DFT results

1. monoclinic NaZrPO₅ (space group C2/c, No. 15), +3.6% biaxial strain parallel to (001): PBEsol (remark: doubtful) mh* (harmonic average over directions) 0.863 m0
2. orthorhombic CH₃Cl₃Sn (space group Pnma, No. 62), pressure: 3 GPa: HSE06+D3 calculated minimum vertical band gap 5.103 eV
3. rhombohedral BaCaBiBr (space group R3̄m, No. 166), -3% uniaxial strain parallel to [11̄00]: HSE06 calculated minimum vertical band gap 2.387 eV
4. monoclinic C₆HF₅O (space group Cc, No. 9), -1% uniaxial strain parallel to [100]: r²SCAN+D3(BJ) CBM effective mass 0.65 m0
5. TaCrPt6 (space group P-6m2): HISS calculated band gap 0.00 eV
6. rhombohedral Ca₂Zn₃S₃Te₂ (space group R3m, No. 160): r²SCAN+rVV10 volume per atom 27.5 Å3/atom
7. tetragonal Ba₂ZrSnO₆ (space group P4/mmm, No. 123): HSE06 calculated minimum vertical band gap 5.361 eV; vs measured: BaZr0.5Sn0.5O3 (alloy, Pm-3m): band gap = 4.2 eV (UV-vis diffuse reflectance at room temperature)
8. orthorhombic Al₄N₂AsSb (space group Pmm2, No. 25), -1% biaxial strain parallel to (100): r²SCAN+SOC N(E) within ~0.2 eV of EF 0.213 states/eV per atom